Computed values

With WC, we obtain for Heusler NbCo2Al (Fm-3m) a density of states within about 0.4 eV of the Fermi level of 0.481 states/eV per atom, a spin polarisation near the Fermi level of 23.59 %, a largest spin moment on one atom of 0.987 μB, a magnetocrystalline anisotropy (positive for an easy axis) of 0.000 meV/atom, a magnetocrystalline anisotropy per volume (positive for an easy axis) of 0.000 MJ/m³ and an orbital moment of the most magnetic element of 0.038 μB. Experiment gives it an ordered moment of 0.67 μB (for Co).

Calculations on metacinnabar (mercury sulfide) with LDA yield a bulk modulus of 67 GPa. As measured, HgS (phase not stated) has a bulk modulus of 68.6 GPa.